## hafnium diselenide in R-3m
HSE06+D3 results
theoretical least direct gap: 2.15 eV
density: 7.62 g/cm³
energy above competing phases: 15 meV/atom
experimental value: HfSe2 (1T, P-3m1): smallest direct gap 2.02 eV (reflectivity); HfSe2 (P-3m1): density 7.46 g/cm³

## magnesium hydride in Pbcn
hybrid DFT (HSE06) results
theoretical least direct gap: 5.33 eV